Calculated properties

NaBeP [P63/mmc], temperature: 300 by Boltzmann equation in PET-MAD, on a structure that the potential relaxed and DFT didn't => coherence fraction κC/κL at 300 K (MLIP, BTE) 1 %, fraction of the scattering of heat-carrying phonons arising from four-phonon (4ph) processes at 300 K in a Boltzmann transport calculation with a machine learning interatomic potential (MLIP) 23 %, mean free path above which phonons carry half of the heat at 300 K (Boltzmann transport, machine-learned potential) 21.7 nm
ScVO₄ [P2/c] by r2SCAN+rVV10 => calculated band gap 2.20 eV; vs experimental value: ScVO4 (I41/amd): optical gap = 3.49 eV (77 K, lowest band of the luminescence excitation spectrum)
Re₂AlSi₂ [I4/mmm] by r2SCAN meta-GGA => magnetization M 0.00 μ_B/atom
CsMo2SbO8 [Pccm] by r2SCAN meta-GGA => heat of formation -1.99 eV atom⁻¹
TaVO₅ [Cmcm], temperature: 300 by GGA-PBEsol => largest principal value of the PBEsol BTE lattice thermal conductivity tensor at 300 K 3.11 W/(m·K), orientation-averaged κph at 300 K with all elements monoisotopic, from PBEsol Boltzmann transport 2.37 W/(m·K), four-phonon scattering fraction for heat-carrying phonons at 300 K (BTE, PBEsol) 24 %, thermal-conductivity-weighted median phonon mean free path Λ50 at 300 K (Boltzmann transport, PBEsol) 3.7 nm, PBEsol lattice thermal conductivity κa at T = 300 K from the Peierls–Boltzmann equation 2.68 W/(m·K), PBEsol phonon thermal conductivity in the b direction at 300 K from Boltzmann transport theory 1.33 W/(m·K)
MoO₃ [R3c] by r2SCAN meta-GGA => magnetization M 0.00 μ_B/atom
CsNa₂CuO₂ [Pnnm] by r2SCAN meta-GGA => calculated band gap 2.12 eV
Na₅NbO₅ [C2/c] by r2SCAN meta-GGA => heat of formation -2.15 eV atom⁻¹
Li2RhH2 [I4/mmm] by r2SCAN meta-GGA => calculated density 4.41 g/cm3, decomposition energy ΔEd (compound minus competing phases) 32 meV atom⁻¹, cohesive energy of the solid 3.04 eV atom⁻¹, DOS at the Fermi level 0.22 per eV per atom
Li₂IrGa [F-43m] by r2SCAN meta-GGA => 300 K resistivity of 8-nm-wide square nanowires calculated with the r²SCAN functional 21.7 μΩ·cm
AlO(OH) [Pmn2₁] by HSE06 hybrid DFT => calculated smallest direct gap 7.89 eV, calculated density 3.53 g/cm3, decomposition energy ΔEd (compound minus competing phases) 38 meV atom⁻¹; vs experimental value: density = 3.533 g/cm³ (δ)
AcTeSe [Immm] by r2SCAN+rVV10 => energy width ΔE of the transparent range above the lowest plasmon resonance 1.37 eV, width of the spectral range with hyperbolic behavior 1.83 eV, CIELAB chroma 20, lightness in CIE L*a*b* colour space 57, redness (a*) 18, b* color value (+ yellow, − blue) 9
SrPd2Si2 [P4/nmm] by GGA-PBEsol => mean atomic volume 18.1 Å³/atom
Ba₂Pd₂Bi [Immm] by the learned potential PET-MAD, at its own relaxed structure and not DFT's => volume after relaxation with a machine learning potential 28.55 Å³/atom, formation energy from a machine learning potential at its own optimized geometries -0.792 eV atom⁻¹, MLIP energy above competing phases (MLIP-relaxed structures) 77 meV atom⁻¹
ZrSi2-type HfSi₂ by r2SCAN meta-GGA => ρ(300 K) 16.8 μΩ·cm; vs experimental value: resistivity = 62 μΩ cm (bulk cast sputtering target)
zinc-blende HgSe [F-43m], temperature: 300 by GGA-PBEsol => undoped Seebeck coefficient at 300 K on which both scattering models agree -31 μV/K
ScGeH [Cmcm] by r2SCAN meta-GGA => mean atomic volume 13.2 Å³/atom
K₄Au₂O [I4/mmm] by r2SCAN+rVV10 => heat of formation -0.62 eV atom⁻¹
PbTe [R-3m] by r2SCAN+rVV10 => magnetization M 0.00 μ_B/atom
RbSrAs [F-43m] by HSE06 hybrid DFT => calculated smallest direct gap 1.97 eV, calculated density 3.53 g/cm3, decomposition energy ΔEd (compound minus competing phases) 153 meV atom⁻¹
ZrOSe [P4/nmm] by derived from G₀W₀@r2SCAN (with r2SCAN's spin-orbit coupling added) => calculated absolute difference between the G0W0+SOC band gap and 0.8 eV 0.65 eV
NiP₈ [C2/m] by r2SCAN+rVV10 => heat of formation -0.12 eV atom⁻¹
NaNbN₂ [Pna2₁] by HSE06 hybrid DFT => calculated smallest direct gap 3.64 eV
Sr10V6O25 [P-6] by HSE06 hybrid DFT => calculated smallest direct gap 3.55 eV
Sn3IrPO4 [R3] by r2SCAN+rVV10, calibrated => tin-119 chemical isomer shift 2.51 mm/s
Li₄MoB₄ [P-3m1] by r2SCAN meta-GGA => magnetization M 0.00 μ_B/atom
Re₃Tc [P6₃/mmc] by time-dependent LDA => TDDFT principal electron energy-loss peak position 28.2 eV
NbSiSb [P4/nmm] by rev-vdW-DF2 => magnetization M 0.00 μ_B/atom
gamma-AgI by r2SCAN+rVV10 => lowest optical phonon frequency 104 cm-1, wavenumber of the highest vibrational mode at the Brillouin zone center with TO–LO splitting 120 cm-1, Ag vibrational wavenumber (in phase with its own images) 80 cm-1
KTh2V3O12 [C2/c] by r2SCAN meta-GGA => highest Γ-point phonon frequency without LO–TO splitting 945 cm-1, dS/dΩ of the strongest Raman line within 120–400 cm⁻¹ 96.1 10⁻⁹ per cm and steradian, total Raman dS/dΩ (non-LO modes, 120–400 cm⁻¹) 574.2 10⁻⁹ per cm and steradian, peak area of the strongest Raman mode in the 120–400 cm⁻¹ region normalized to the area of the entire spectrum 7 %
YPt₂Si [Pnma] by GGA-PBE => magnetization M 0.00 μ_B/atom
SrPa2Pt3P3 [P-6m2] by time-dependent LDA => TDDFT principal electron energy-loss peak position 29.1 eV